## BaSrZr2O6 (space group #123)
r²SCAN results
calculated bandgap: 3.8 eV

## (110) δ′-Ti2N surface, 5.9 Å thick layer
vdW-DF-cx results
calculated bandgap: 0.0 eV

## Hf3SiO8 (space group #148)
GGA-PBEsol results
calculated bandgap: 3.0 eV

## (110) zinc-blende HgTe surface, 11.5 Å thick layer
HSE results
calculated bandgap: 1.0 eV
measured: bulk HgTe (F-43m): band gap 0 eV (a semimetal, at an unstated temperature)

## Bi2InGaO6 (space group #146)
HSE06@PBE results
calculated bandgap: 2.8 eV

## LiAgTa2Te6 (space group #12)
r²SCAN results
calculated bandgap: 0.0 eV

## (110) rock-salt MgO surface, 18.0 Å thick layer
HSEsol results
calculated bandgap: 3.5 eV
measured: bulk MgO (rock-salt, Fm-3m): band gap 7.8 eV (approximate)

## (11-20) CdSiCS surface (space group #156), 8.3 Å thick layer
GGA-PBEsol results
calculated bandgap: 0.6 eV